First-principles data

La4PSe2S [I4/mmm]; HSE06; enthalpy of formation: -2.18 eV/atom
Zn2CdS2Se [Cmc21]; HSE06; enthalpy of formation: -0.86 eV/atom
wolframite-type GaTaO4 [P2/c]; rev-vdW-DF2 (remark: doubtful: it includes the strain energy of another functional's geometry); enthalpy of formation: -2.62 eV/atom
Al3 Pt2 [P-3m1, #164]; PBEsol; enthalpy of formation: -0.97 eV/atom [observed: formation enthalpy = -475 kJ/mol (quoted from the de Boer and Pretorius compilations)]